Simulation summary

We ran r2SCAN+rVV10 on TaMn2S6 [C2/m] and found that its atomic volume is 18.6 Å³ per atom.

When tetragonal HfV5W2 [I4/mmm, no. 139] is calculated with DFT-r2SCAN, the D(E) averaged from about 0.2 eV below to about 0.2 eV above EF is 1.447 states/eV per atom.

When tetragonal AuAlSiSe4 [I-4, no. 82] is calculated with PET-OMat-S (machine-learned potential), the lowest zone-centre optic mode frequency (negative when imaginary) is 30.15 1/cm.

We ran DFT (LDA) on tetragonal Sr2PtAuN [P4/mmm, no. 123] and found that its D(E) averaged from about 0.2 eV below to about 0.2 eV above EF is 0.379 states/eV per atom.

We ran DFT-r2SCAN on CSi5 [C2/m] and found that its lowest zone-centre optic mode frequency (negative when imaginary) is 127.4 1/cm.

When monoclinic barium molybdate(VI) (BaMoO4) [P21/m, no. 11] is calculated with DFT-PBEsol, the polycrystalline transverse sound velocity is 1.761 km s⁻¹ and the θD from elastic constants is 229.4 K. Measurements on BaMoO4 (I41/a) find a Debye temperature of 295 K (calorimetric, relaxation calorimetry at very low temperatures).

We ran r2SCAN+rVV10 on orthorhombic LaNi2As2 [Fmmm, no. 69] and found that its calculated E_gap is 0.00 eV.

We ran DFT-PBEsol on KRhO2 [Fd-3m] and found that its lowest zone-centre optic mode frequency (negative when imaginary) is 151.5 1/cm, its mean electronic dielectric constant ε∞ is 7.662, its directionally averaged lattice thermal conductivity κL at 300 K is 21.81 W/m-K, its mean phonon thermal conductivity κph at 300 K, excluding phonon-isotope scattering is 22.35 W/m-K, its polarization-averaged long-wavelength refractive index is 2.768 and its birefringence n∥ − n⊥ relative to the optic axis is 0.000.

When tetragonal ordered LaHg0.75Zn0.25 [P4/mmm, no. 123] (under 8 GPa) is calculated with DFT-r2SCAN, the atomic volume is 25.5 Å³ per atom.

We ran DFT-r2SCAN on tetragonal Na2TlPSe4 [I-42m, no. 121] and found that its atomic volume is 28.4 Å³ per atom.

When open-framework elemental silicon (Si24) [Cmcm, no. 63] (uniaxial strain ε = +0.8% along [010]) is calculated with DFT-HSE06, the calculated E_gap is 1.06 eV. In the lab, unstrained Si (Cmcm) shows a band gap of 1.29 eV (powder, optical absorption edge).

We ran AM05 on orthorhombic TaMo2 [Cmcm, no. 63] and found that its calculated E_gap is 0.00 eV.